Crystal	Space group	Case	Method	Remark	Result	measured
c-indium oxide	-	substitutional S on the O site, charge +3, spin 1/2, about C1 symmetry, nucleus: S with 1 O at 1.59 Å and 3 In at 2.51 to 2.63 Å, part of the defect and with the most spin	DD-PBE0 on HSE06 geometries	this charge is never the stable one; the isotropic part lacks core polarization	isotropic ³³S hyperfine coupling a 21.4 MHz; axial ³³S hyperfine coupling b (A∥ = a + 2b) 52.5 MHz	-
isolated neutral Na–La atom pair	-	lowest electronic state found, head-on collision, by centre-of-mass energy	scalar-relativistic PBE0	not checked against measurements	distance of closest approach (at 1000 eV) 0.524 Å; distance of closest approach (at 3000 eV) 0.3518 Å	-
Au3In	Pmmn	axes a < c < b	r2SCAN meta-GGA	-	lattice constant a 4.731 Å; lattice constant b 5.988 Å; lattice constant c 5.192 Å	a = 4.746, b = 5.864, c = 5.168 Å (X-ray diffraction, on the paper's own axes)
the gas-phase reaction Si(CH3)3(NHSi(CH3)3) + SiF(OH)(OSiH3)2 → Si(CH3)3(OSiF(OSiH3)2) + Si(CH3)3(NH2)	-	second reactant: a molecular model of a silanol beside a fluoride; surface modeled: silica	PW6B95-D3(BJ)//ωB97X-D3(BJ)	not checked against measurements	activation enthalpy at 298 K (from separated reactants, singlet path) 46.6 kJ/mol	-
TiCp(NMe2)3 adsorbed on bare C54-TiSi2(001)	-	coverage 0.64 per nm², intact	rev-vdW-DF2	the thin slab distorts; the surface is metastable, as it has a lower form	shortest bond from adsorbate H to surface Ti 2.19 Å	-
AlH3 adsorbed on the W (110) facet	-	-	optB88-vdW//rev-vdW-DF2	the same calculation in rev-vdW-DF2 missed its lab check on binding energies	harmonic free energy of adsorption at 10 Pa (200 °C) -2.16 eV; harmonic free energy of adsorption at 10 Pa (300 °C) -1.92 eV; harmonic free energy of adsorption at 10 Pa (400 °C) -1.69 eV	-
neodymium-doped wurtzite GaN (16.7% of cation sites)	-	stress-free, one quasi-random Ga40Nd8N48 cell, uniform polarization reversal through the layered hexagonal structure	DFT-LDA	the same calculation in r2SCAN+rVV10 missed its lab check; real films switch at far lower fields	intrinsic coercive field from the path's steepest slope (forward) 31.5 MV/cm; intrinsic coercive field from the path's steepest slope (backward) 31.3 MV/cm	-
indium gallium zinc oxide	R3m	substitutional Nb on the Zn site, ordered model, charge +3, no free-carrier scattering, averaged over directions	r²SCAN + T-matrix and Boltzmann transport	this method missed its lab check on dopants that give free carriers; the defect's scattering is probably a little low; the real, disordered material conducts heat much less well	threshold defect concentration (lowering the lattice thermal conductivity at 300 K by 10%) 1.8e+19 cm⁻³; threshold defect concentration (lowering the lattice thermal conductivity at 300 K by 50%) 4.1e+20 cm⁻³	-